DFT results

Calculations on monoclinic Lu$_2$Hf$_4$O$_{11}$ (space group Cm) with hybrid DFT (HSE06) yield a volume of 11.8 Å³ per atom.

Calculations on hexagonal Fe$_3$Ir (space group P6$_3$/mmc) with DFT (PBE) yield a volume of 12.1 Å³ per atom.

Calculations on rhombohedral PbFe$_2$O$_4$ (space group R-3) with r2SCAN+U yield a volume of 17.8 Å³ per atom.

With r2SCAN+rVV10, we obtain for tetragonal TiTa$_4$C$_5$ (space group I4/m) a volume of 10.9 Å³ per atom.

Calculations on cubic CsAlTiO$_4$ (space group F-43m) with DFT (r2SCAN) yield a volume of 19.8 Å³ per atom.

Calculations on orthorhombic AgHgSI (space group Pmma) with DFT (PBE) yield a volume of 30.8 Å³ per atom. Experiment gives AgHgSI (Pmma) a volume of 29.06 Å³/atom (diffraction).

Calculations on BaTa2Se4 (space group Cmm2) with r2SCAN+rVV10 yield a volume of 24.8 Å³ per atom.

With DFT (r2SCAN), we obtain for BeGeAs2 (space group I-42d) a volume of 19.8 Å³ per atom.